Simulation summary

| crystal | space group | system | method | volume [Å³/atom] | expt. |
|---|---|---|---|---|---|
| BaSnO3 | Cmcm | - | SevenNet-l3i5 (machine-learned potential) | 15.2 | BaSnO3 (Pm-3m): volume 13.87 Å³/atom (diffraction) |
| Nb2B | R3m | - | r2SCAN | 14.2 | - |
| ceria (ceric oxide) | - | - | HSE06 | 13.1 | volume 13.20 Å³/atom (diffraction) |
| ordered LiVSe0.5S2.5 | P1 | - | r2SCAN | 23.0 | - |
| Hf2TiVN2 | Pm | - | r2SCAN | 13.3 | - |
| AlZn3P2 | C2/m | - | PET-MAD-S 1.6 (machine-learned potential) | 16.1 | - |
| vanadium(IV) sulfide | R-3m | (0001)-plane biaxial strain: +0.8% | HSE06+D3(BJ) | 16.2 | - |
| Pb2Zn2BiSbF2 | P4mm | - | r2SCAN+rVV10+SOC | 21.9 | - |
| silver aluminium diselenide | P63/mmc | - | r2SCAN+D3(BJ)-ATM | 22.8 | AgAlSe2 (I-42d): volume 23.83 Å³/atom (diffraction) |
| ordered Mg0.5Hg0.5SiP2 | I-4 | - | r2SCAN | 21.0 | - |
| TiTaNbC3 | P-3m1 | - | r2SCAN+rVV10 | 10.8 | - |
| AlB2-type zirconium boride | P6/mmm | - | r2SCAN+D3(BJ)-ATM | 10.2 | volume 10.18 Å³/atom (diffraction) |
| AgCuZn4 | C2/m | - | r2SCAN | 14.0 | - |
| ZrTiPdPtSi2 | I212121 | - | LDA | 17.1 | - |
| Zr2SnN | P63/mmc | - | r2SCAN | 17.3 | - |
| Ti6Mo2Cu3Ni | I4mm | - | PET-OMat-S (machine-learned potential) | 14.9 | - |
| AgTaCl6 | R-3 | under 1.5 GPa | HISS | 24.1 | - |
| ordered Cs0.2K0.4Rb0.4F | C2/m | -2% uniaxial deformation along [001] | r2SCAN+D3(BJ)-ATM | 21.4 | - |
| Ta2MoAlN2 | P4/nmm | - | HSE03 | 12.1 | - |
| ScInPbI6 | P312 | - | r2SCAN | 44.3 | - |
| Y6In2O | Fm-3m | - | vdW-DF2 | 26.7 | - |
| ordered Sn0.5Ge0.5 | R-3m | (0001)-plane biaxial strain: -1% | PBEsol | 28.4 | - |
| MgAg4Zn2Ga | P4/mmm | - | optPBE-vdW | 17.2 | - |
| PtNiCuAl3 | P4mm | - | r2SCAN | 13.0 | - |